* Mg2InSbN4 [Pmn21], As substituting for Sb, 1 in 4: DFT-HSE06 calculated maximum gap around the Fermi energy 2.442 eV, calculated energy of the lowest unoccupied state relative to the highest occupied state 2.442 eV
* monoclinic Zn₇S₄Se₃ [Cm], neutral S vacancy defect (site 4 of 4), 28-atom cell: DFT-HSE06 calculated maximum gap around the Fermi energy 2.496 eV, calculated energy of the lowest unoccupied state relative to the highest occupied state 2.496 eV
* rhombohedral In₂Sb₂S₃Te₃ [R3m]: HSE06+D3(BJ) calculated maximum gap around the Fermi energy 0.708 eV, calculated energy of the lowest unoccupied state relative to the highest occupied state 0.708 eV
* Ge3N4 [I41/amd], Cu substituting for Ge (4-fold site), 1 in 12: WC calculated maximum gap around the Fermi energy 1.550 eV, calculated energy of the lowest unoccupied state relative to the highest occupied state 0.000 eV
* Rb2ZnGeSe4 [I-42m], Al substituting for Zn, 1 in 4: DFT-HSE06 calculated maximum gap around the Fermi energy 2.340 eV, calculated energy of the lowest unoccupied state relative to the highest occupied state 0.000 eV
* Sn2TiO4 [P42/mbc], Rh substituting for Ti, 1 in 4: DFT-HSE06 calculated maximum gap around the Fermi energy 1.487 eV, calculated energy of the lowest unoccupied state relative to the highest occupied state 0.000 eV [lab value: Sn2TiO4 (P42/mbc): optical gap = 1.5 eV (roughly, the onset of the photovoltage, at an unstated temperature, by surface photovoltage spectroscopy, on a powder)]
* tetragonal AlCuTe₂ [I4̄2d]: GW (G₀W₀@r2SCAN) calculated maximum gap around the Fermi energy 1.876 eV, calculated energy of the lowest unoccupied state relative to the highest occupied state 1.876 eV [lab value: band gap = 2.06 eV (chalcopyrite, 300 K)]
* monoclinic SrSeO₄ [P2₁/c], substitutional Sc impurity at the Sr site, 1 in 4: r2SCANh calculated maximum gap around the Fermi energy 2.200 eV, calculated energy of the lowest unoccupied state relative to the highest occupied state 2.200 eV, total spin moment ms of the cell 1 Bohr magnetons, maximum local spin moment 0.361 Bohr magnetons
* monoclinic GaInN₂ [Cm]: r2SCAN+D3(BJ) calculated maximum gap around the Fermi energy 0.829 eV, calculated energy of the lowest unoccupied state relative to the highest occupied state 0.829 eV [lab value: In0.5Ga0.5N (alloy, wurtzite, P63mc): band gap = 1.75 eV (film, 295 K, optical absorption)]
* monoclinic Al₂Ga₃As₃Sb₂ [C2]: DFT-HSE06 calculated maximum gap around the Fermi energy 1.041 eV, calculated energy of the lowest unoccupied state relative to the highest occupied state 1.041 eV
* rhombohedral TlCsCl₂ [R3m]: DD-r2SCANH calculated maximum gap around the Fermi energy 5.826 eV, calculated energy of the lowest unoccupied state relative to the highest occupied state 5.826 eV
* rhombohedral Al₃Ga₂BN₆ [R3], neutral Al vacancy defect, 48-atom cell: DFT-HSE06 calculated maximum gap around the Fermi energy 2.141 eV, calculated energy of the lowest unoccupied state relative to the highest occupied state 1.478 eV, total spin moment ms of the cell 3 Bohr magnetons, maximum local spin moment 0.590 Bohr magnetons